Fe2NiCu (P4/mmm) was studied in r2SCAN, where its K0 equals 182 GPa.
Fe3WO6 (Ia-3) was studied in r2SCAN+U, where its K0 equals 207 GPa.
Sr2LuMn2FeO9 (P21/c) was studied in r2SCAN+U, where its K0 equals 182 GPa.
Na2MgSc2Te5 (P3m1) was studied in r2SCAN+rVV10, where its K0 equals 37 GPa.
Within r2SCAN, HfZrMoAu (P4/nmm) is found to have a K0 of 154 GPa.
Within r2SCAN+U, CaMn(PO4)2 (C2/m) is found to have a K0 of 88 GPa.
Mn5Ge3C (P63/mcm) was studied in r2SCAN, where its K0 equals 119 GPa.
In the lab, CrB2 (P6/mmm) shows a bulk modulus of 228 GPa. CrB2 (P63/mmc) was studied in r2SCAN, where its K0 equals 278 GPa.